| Compound | Space group | System | Functional | Remark | Result | measured |
|---|---|---|---|---|---|---|
| CaYCu2Ga4 | Amm2, orthorhombic | - | PET-MAD-S 1.6 (machine-learned potential) | - | formation energy -0.50 eV/atom | - |
| MgNi4Ga3 | R-3m, rhombohedral | 2 GPa | PET-OMat-S (machine-learned potential) | - | volume 12.5 Å³/atom | - |
| ZnCoC4N4Se4 | I-4 | - | HISS | - | calculated band gap 4.07 eV | - |
| V3Re5 | P4/mmm | - | r2SCAN meta-GGA | - | refractive index at 589 nm 4.271; refractive index at 193 nm 1.022 | - |
| manganese mononitride (MnN) | I4/mmm, tetragonal | (100) plane strained biaxially by -1% | GGA-PBEsol | - | volume 8.4 Å³/atom | - |
| Sr4WSnO8 | P4/mmm | +1.5% uniaxial strain along [100] | DFT-LDA | - | density of states within about 0.4 eV of the Fermi level 0.213 states/eV per atom | - |
| K4Cd4As2BiSb | I4mm | - | r2SCAN meta-GGA | - | calculated band gap 0.43 eV | - |
| TiNb4C4 | I4/m, tetragonal | uniaxially strained by +1% along [110] | r2SCAN meta-GGA | - | lattice constant c 4.474 Å; density 6.986 g/cm³; mean distance to the nearest neighbour 2.097 Å; shortest distance from C to its first shell of neighbours 2.082 Å; longest distance from C to its first shell of neighbours 2.345 Å; mean transverse strain -0.190 % | - |
| Pb2MgSn2Te5 | R-3m, rhombohedral | - | mBEEF | - | mean electron effective mass 0.15 m_e | - |
| Ti2Ir3CuSi4 | P-4m2, tetragonal | - | optB86b-vdW | - | density of states within about 0.2 eV of the Fermi level 0.691 states/eV per atom | - |
| VMn3 | Pm-3m, cubic | - | MACE-MPA-0 (machine-learned potential) | - | volume 11.5 Å³/atom | - |
| Y2Mn3CoSn4 | P-4m2 | - | r2SCAN meta-GGA | - | formation energy -0.32 eV/atom | - |
| Ti2Fe3Al | P4/mmm, tetragonal | uniaxially strained by +1% along [001] | r2SCAN meta-GGA | - | volume 12.3 Å³/atom | - |
| Ti2RuSi2 | P4/mbm, tetragonal | - | r2SCAN meta-GGA | - | density of states within about 0.2 eV of the Fermi level 0.551 states/eV per atom | - |
| PbAl2ZrO6 | R32 | - | RPA@r²SCAN | - | formation energy -2.81 eV/atom | - |
| Ir4CuPd3 | Fmm2, orthorhombic | - | r2SCAN meta-GGA | - | density of states within about 0.2 eV of the Fermi level 1.167 states/eV per atom | - |
| Nb2Mo5 | C2/m, monoclinic | - | r²SCAN+rVV10 | - | volume 16.1 Å³/atom | - |
| Sc2HfN3 | P-3m1 | - | LAK | doubtful: it includes the strain energy of another functional's geometry | formation energy -2.07 eV/atom | - |
| BaMg2Si2O7 | C2/c, monoclinic | - | AK13 | - | mean electron effective mass 0.55 m_e | - |
| Y2AuPd3 | P4mm, tetragonal | - | TM | - | volume 19.2 Å³/atom | - |
| NbV7B8 | C2, monoclinic | (001) plane strained biaxially by +1% | r2SCAN meta-GGA | - | lattice constant a 4.318 Å; lattice constant b 16.45 Å; lattice constant c 4.262 Å; density 5.879 g/cm³; mean distance to the nearest neighbour 2.029 Å; shortest distance from Nb to its first shell of neighbours 2.280 Å | - |
| lithium peroxide (LiO) | F-43m, cubic | - | DFT-LDA | - | volume 10.3 Å³/atom | LiO (P63/mmc): volume = 8.47 Å³/atom (diffraction) |
| C28H18P6 | P-1 | - | MVS | doubtful | mean electron effective mass 0.59 m_e | - |
| calcium carbide (CaC2) | I4/mmm, tetragonal | - | GW (G0W0 from PBE) | - | calculated band gap 2.99 eV | - |
| Cu2ZnSiS3Te | Amm2, orthorhombic | Cm ordered phase, 42% dissimilar pairs | r2SCAN meta-GGA | doubtful: it includes the strain energy of another functional's geometry | energy relative to the Cm order with 50% unlike pairs 10.70 meV/atom | - |
| Hf2MnFeIr2Al2 | P-4m2, tetragonal | - | PET-OMat-S (machine-learned potential) | - | elastic constant C44 89.06 GPa; Poisson's ratio (Hill average) 0.295; longitudinal speed of sound in a polycrystal 4.938 km/s; transverse speed of sound in a polycrystal 2.664 km/s; elastic Debye temperature 360.2 K | - |
| A15 V3Pt | - | (001) plane strained biaxially by +1% | r2SCAN meta-GGA | - | density of states within about 0.2 eV of the Fermi level 1.385 states/eV per atom; energy relative to the unstrained cell 3.901 meV/atom; mean in-plane stress, positive in tension 4.653 GPa | - |
| potassium hydrogen difluoride (KHF2) | R-3m, rhombohedral | - | r2SCAN meta-GGA | - | shear modulus (Hill average) 3.87 GPa; Young's modulus (Hill average) 11.06 GPa; Poisson's ratio (Hill average) 0.428; longitudinal speed of sound in a polycrystal 4.016 km/s; transverse speed of sound in a polycrystal 1.421 km/s | - |
| V5In4 | I4/mmm, tetragonal | - | MS-PBEl | - | calculated band gap 0.00 eV | - |
| Mo2IrO6 | P-3m1 | at 10 GPa | DFT-LDA | not the ground state | calculated band gap 0.00 eV | - |
| AgH4WNTe4 | I-4, tetragonal | - | mBJ | - | calculated smallest direct gap 1.049 eV | - |
| RuAl2 | I4/mmm, tetragonal | uniaxially strained by +1% along [001] | WC | - | volume 13.8 Å³/atom | - |